{"compound": "ordered Mo0.5W0.5S2", "system": "freestanding sheet, in-plane ε_xx = ε_yy = +6%", "method": "hybrid DFT (HSE06)", "calculated band gap [eV]": 1.11}
{"compound": "Ru", "space_group": "Im-3m", "method": "DFT (LDA)", "density [g/cm³]": 12.41, "mean distance to the nearest neighbour [Å]": 2.600, "lattice constant a [Å]": 3.002, "shortest distance from Ru to another atom [Å]": 2.600, "measured": "Ru (hcp, P63/mmc): density 12.2 g/cm³ (293 K)"}
{"compound": "ordered Na0.4Li0.6F", "space_group": "I4/mmm", "method": "hybrid DFT (HSE06)", "calculated smallest direct gap [eV]": 9.223}
{"compound": "HfSiC2", "space_group": "Pm", "method": "DFT (r2SCAN)", "remark": "doubtful", "energy of formation [eV/atom]": -0.29}
{"compound": "TaNbCN", "space_group": "P-6", "system": "uniaxially strained by -2% along [0001]", "method": "DFT (r2SCAN)", "density of states within about 0.4 eV of the Fermi level [states/eV per atom]": 0.358}
{"compound": "VWSi4", "space_group": "C2/m", "method": "WC", "remark": "doubtful: it includes the strain energy of another functional's geometry", "energy of formation [eV/atom]": -0.46}
{"compound": "Ti2N2Se", "space_group": "Cmc2_1", "method": "DFT-PBEsol", "mean electron mass [m_e]": 0.89}
{"compound": "PbSe", "space_group": "Fm-3m", "system": "in the PbS lattice", "method": "DFT (r2SCAN)", "bulk modulus [GPa]": 79, "measured": "PbSe (rock salt, Fm-3m): bulk modulus 47.9 GPa (298 K, high-pressure neutron powder diffraction)"}